Calculated properties

MnRb₂Cl₄ (I4/mmm)
functional: DFT (LDA)
atomic volume: 26.5 A^3/atom
measured: volume 29.40 Å³/atom (diffraction)

BiInRb₂IBr₅ (P1)
functional: DFT (PBEsol)
atomic volume: 39.9 A^3/atom

IrN2 (Pnnm)
functional: HSEsol
atomic volume: 8.8 A^3/atom

Zn₂AgPd₂Ca (P3̄m1)
functional: DFT (r2SCAN)
atomic volume: 18.2 A^3/atom

Ag₄TeSe₅ (I4/m)
functional: DFT (PBEsol)
atomic volume: 20.9 A^3/atom

CdO (P6₃mc)
functional: DFT (PBEsol)
atomic volume: 16.1 A^3/atom
measured: CdO (Fm-3m): volume 12.95 Å³/atom (diffraction)

Y₄GePTe₂ (P2/m)
functional: PET-OMat-S (machine-learned potential)
atomic volume: 26.8 A^3/atom

RhBaGeSi₂ (I4mm)
functional: DFT (r2SCAN)
atomic volume: 20.0 A^3/atom